Computed values

LDA gives MgHg2Te3 (magnesium mercury telluride) in Imm2, no. 44 a computed band gap of 0.20 eV. LDA predicts that CrSnGe (chromium tin germanide) in I4mm, no. 107 (remark: doubtful: it includes the strain energy of another functional's geometry) has a mixing enthalpy with respect to I4/mmm CrSn2 and I4/mmm CrGe2 of 12.44 meV/atom. PET-OMat-S (machine-learned potential) gives BaPb2F6 in Immm an atomic volume of 18.8 Å3/atom. r²SCAN predicts that MoAl3 intermetallic in P63/mmc, no. 194 has an electronic density of states near the Fermi level (within about 0.2 eV) of 0.685 states/eV per atom. HSE06 predicts that MgZn3Zr4Rh4 in I4mm (-0.8% uniaxial strain along [001]) has an atomic volume of 16.6 Å3/atom. r²SCAN gives SrZnO2 (strontium zinc oxide) in Cmcm, no. 63 a computed band gap of 2.71 eV. In experiments on SrZnO2 (Pnma), the band gap is 3.95 eV (nanostructure, optical absorption edge). PBEsol gives LiTi2C (lithium titanium carbide) in R3m, no. 160 a minimum optical phonon frequency ω_min at the Γ point (imaginary modes negative) of 126.6 cm^-1. PBEsol gives CaLaAgSeTe2 in Cmcm, no. 63 an atomic volume of 28.1 Å3/atom.